Simulation summary

WSeTe [Pm], (001)-plane biaxial strain: +2% | DFT (PBE) | density of states within about 0.4 eV of the Fermi level 0.321 states/eV per atom
CsOs2O6 [Fd-3m], at 12 GPa | DFT (PBE) | density of states within about 0.4 eV of the Fermi level 0.557 states/eV per atom
spinel nickel(II) chromite [Fd-3m], biaxially strained by +4.5% in the (001) plane, cell otherwise fixed | DFT (PBEsol) | density of states within about 0.4 eV of the Fermi level 0.539 states/eV per atom | spin polarisation near the Fermi level 99.73 % | largest spin moment on one atom 2.708 μB | energy relative to the unstrained cell 47.17 meV/atom | mean in-plane stress, positive in tension 15.88 GPa [observed: unstrained NiCr2O4 (Fddd): ordered moment = 1.83 μB (for Ni, 2 K, neutron powder diffraction)]
HfVN2 [P-6m2] | r2SCAN meta-GGA | density of states within about 0.4 eV of the Fermi level 0.481 states/eV per atom
ZrP$_{2}$ (zirconium diphosphide) [Pnma], uniaxial [010] strain of +2% | RPBE | density of states within about 0.4 eV of the Fermi level 0.174 states/eV per atom
SiGe [Fm-3m] | rev-vdW-DF2 (remark: doubtful) | density of states within about 0.4 eV of the Fermi level 0.514 states/eV per atom
Nb$_{8}$Al$_{2}$C$_{3}$N$_{3}$ [P-3m1], uniaxial [0001] strain of +2.25% | PW91 | density of states within about 0.4 eV of the Fermi level 0.412 states/eV per atom
SnSi5C4Ge2 [Pmm2] | DFT (PBE) | density of states within about 0.4 eV of the Fermi level 0.155 states/eV per atom
TaVS$_{5}$ [P2/m], at 6 gigapascals | DFT (PBE) | density of states within about 0.4 eV of the Fermi level 0.457 states/eV per atom
Hf$_{2}$Zr$_{3}$NbN$_{6}$ [P3m1], shear strain of +3.6% between the [1-100] and [0001] directions | DFT (PBEsol) | density of states within about 0.4 eV of the Fermi level 0.286 states/eV per atom | energy relative to the unstrained cell 6.350 meV/atom | shear stress 4.968 GPa
Co3Ni2Si10 [C2/m], +1.2% biaxial strain in the (001) plane | DFT (PBE) | density of states within about 0.4 eV of the Fermi level 0.233 states/eV per atom | energy relative to the unstrained cell 2.797 meV/atom | mean in-plane stress, positive in tension 2.948 GPa
Ti$_{5}$S$_{7}$Se$_{3}$ [P3m1] | r2SCAN+D3(BJ) | density of states within about 0.4 eV of the Fermi level 0.198 states/eV per atom
Sn$_{2}$SiGe$_{3}$ [Cm], uniaxial [010] strain of +1% | DFT-LDA | density of states within about 0.4 eV of the Fermi level 0.104 states/eV per atom
VW$_{3}$S$_{7}$Se [P3m1] | revTPSS | density of states within about 0.4 eV of the Fermi level 0.144 states/eV per atom | spin polarisation near the Fermi level -28.66 % | largest spin moment on one atom 0.794 μB
Fe2CoPd [Amm2], on the lattice of Fe2CoNi | DFT (PBE) | density of states within about 0.4 eV of the Fermi level 0.933 states/eV per atom | spin polarisation near the Fermi level -40.57 % | largest spin moment on one atom 2.725 μB
Ti$_{4}$Ni$_{4}$GeSi$_{3}$ [Pm], at 12 gigapascals | DFT (PBEsol) | density of states within about 0.4 eV of the Fermi level 0.484 states/eV per atom
Co$_{7}$NiSi$_{8}$ [R3], (0001)-plane biaxial strain: +1.5% | rSCAN | density of states within about 0.4 eV of the Fermi level 0.299 states/eV per atom | energy relative to the unstrained cell 6.386 meV/atom | mean in-plane stress, positive in tension 6.444 GPa
CaZrRh$_{2}$In$_{10}$ [Pmmm], uniaxial [001] strain of -3.6% | r2SCAN meta-GGA | density of states within about 0.4 eV of the Fermi level 0.361 states/eV per atom
HfZrC$_{2}$ [Cm] | r2SCAN meta-GGA | density of states within about 0.4 eV of the Fermi level 0.128 states/eV per atom
V2WP3 [P-62c] | DFT (PBEsol) | density of states within about 0.4 eV of the Fermi level 0.446 states/eV per atom
Nb$_{4}$CN$_{3}$ [P3m1], ordering with P3m1 symmetry, 12% of pairs unlike | DFT-LDA | density of states within about 0.4 eV of the Fermi level 0.407 states/eV per atom | energy relative to the P-6m2 order -21.49 meV/atom
HfZr$_{5}$N$_{6}$ [P-6m2], (10-10)-plane biaxial strain: +2% | WC | density of states within about 0.4 eV of the Fermi level 0.304 states/eV per atom
In4Al2N3Sb3 [Cm] | PBE+D3 | density of states within about 0.4 eV of the Fermi level 0.200 states/eV per atom
W$_{4}$Mo$_{3}$N$_{7}$ [P-6m2], ordering with P-6m2 symmetry, 14% of pairs unlike | DFT (PBE) | density of states within about 0.4 eV of the Fermi level 0.537 states/eV per atom
Ba$_{3}$VO$_{5}$ [I4/mcm] | DFT (PBE) (remark: doubtful) | density of states within about 0.4 eV of the Fermi level 0.323 states/eV per atom | spin polarisation near the Fermi level 89.90 %
TiGeSi [P2], at 8 gigapascals | SCAN (remark: doubtful) | density of states within about 0.4 eV of the Fermi level 0.331 states/eV per atom
TaW$_{3}$Si$_{8}$ [I4/mmm] | DFT (PBE) | density of states within about 0.4 eV of the Fermi level 0.229 states/eV per atom | shear modulus (Hill average) 163.4 GPa | Young's modulus (Hill average) 388.5 GPa | elastic constant C11 448.7 GPa | elastic constant C12 54.05 GPa | elastic constant C13 94.54 GPa
Sn$_{4}$S$_{5}$SeTe$_{2}$ [Cm], biaxially strained by +4.5% in the (010) plane, cell otherwise fixed | DFT (PBEsol) (remark: doubtful: the average over energy may be far from the value at the Fermi level itself, and can even change the other way) | density of states within about 0.4 eV of the Fermi level 0.177 states/eV per atom
MoReS2Te2 [P3m1], +1% biaxial strain in the (0001) plane | PBE+D3(BJ) | density of states within about 0.4 eV of the Fermi level 0.481 states/eV per atom | energy relative to the unstrained cell 1.924 meV/atom | mean in-plane stress, positive in tension 1.506 GPa
ReAl$_{6}$ [Cmcm] | DFT (PBEsol) | density of states within about 0.4 eV of the Fermi level 0.248 states/eV per atom
NbReS$_{2}$Te$_{2}$ [Pmn2$_{1}$], (001)-plane biaxial strain: +2.4% | DFT-LDA | density of states within about 0.4 eV of the Fermi level 0.472 states/eV per atom | energy relative to the unstrained cell 12.79 meV/atom | mean in-plane stress, positive in tension 4.079 GPa
AuInTe$_{2}$ [I4/mcm] | revPBE | density of states within about 0.4 eV of the Fermi level 0.573 states/eV per atom